B1 RbCl
functional: RPBE
lattice parameter a: 6.915 angstrom
measured: a = 6.54 Å (rock salt, 298 K)

ErPdBi (space group F-43m)
functional: r²SCAN+D3
lattice parameter a: 6.596 angstrom
measured: a = 6.595 Å (300 K, powder X-ray diffraction)

CsGeI3 (space group R3m)
functional: r²SCAN
lattice parameter a: 8.443 angstrom
lattice parameter c: 10.825 angstrom
measured: a = 8.358, c = 10.61 Å (293 K, diffraction)

RbSc(SeO₃)₂ (space group P6₃mc)
functional: PBE
lattice parameter a: 5.677 angstrom
lattice parameter c: 12.787 angstrom
measured: a = 5.593, c = 12.233 Å (298 K, diffraction)